Computed values

At the PBEsol level, Ba2ScNbO6 in P4/mmm (P4/mmm order with 33% unlike pairs) shows a density of 6.102 g/cc and a mean nearest-neighbour distance of 2.164 Å.
According to PBEsol, Bi2RuAlO6 in Fm-3m (at 8 GPa) has an a-axis lattice constant of 7.598 Å, a density of 9.723 g/cc, a mean nearest-neighbour distance of 2.030 Å, a minimum distance from O to its nearest neighbors of 1.854 Å, a distance from oxygen to the furthest atom in its first coordination sphere of 1.945 Å and a volume change of -3.568 %.
At the PBE0@PBE level, 1T-hafnium diselenide shows a calculated E_gap of 1.7 eV. In the lab, it shows a band gap of 1.1 eV.
At the PBEsol level, IrCu3N in Pm-3m shows a V/N of 11 Å³/atom.
According to HSE06@PBE, AuAlF₄ in Cmmm, No. 65 has a calculated direct gap E_g,dir of 2.376 eV.
According to PBE, InGaPAs in Pmm2 (+0.75% biaxial strain in the (001) plane) has a distance from indium to the furthest atom in its first coordination sphere of 2.639 Å and an out-of-plane strain ε_⊥ for the (001) orientation of -0.706 %.
According to PBEsol, Ba₃ZrSn₂O₉ in P-3m1, No. 164 (remark: doubtful) has a hole eff. mass (directional harmonic avg.) of 1.068 m_0.
At the rev-vdW-DF2 level, Cu3GeO4 in Cm (at 6 GPa) shows a distance from germanium to the furthest atom in its first coordination sphere of 2.072 Å and a volume change of -9.903 %.
At the PBE+D3(BJ) level, As₂S₃ (arsenic trisulfide) in C2/m, No. 12 shows a V/N of 20 Å³/atom. Experiment gives As2S3 (P21/c) a volume of 23.38 Å³/atom (diffraction).
According to LDA, FeS (iron(II) sulfide) in P4/nmm, No. 129 (+1.6% biaxial strain parallel to (001), zero out-of-plane strain) has an average DOS within approximately ±0.2 eV of the Fermi level of 0.542 states/eV per atom, an average Fermi velocity of 2.919 10⁵ m/s, a strain energy E_s of 6.523 meV atom⁻¹ and an average in-plane normal stress (+ tensile, − compressive) of 4.291 GPa.
According to PET-OMAD-S (machine-learned potential), CrMoO₆ in P4mm, No. 99 has a minimum optical phonon frequency ω_min at the Γ point (imaginary modes negative) of -171.5 cm-1.
According to PBE, wurtzite lithium iodide ((0001) biaxial strain, ε = -1.2%) has a V/N of 33 Å³/atom. Experiment gives unstrained LiI (Fm-3m) a volume of 27.00 Å³/atom (diffraction).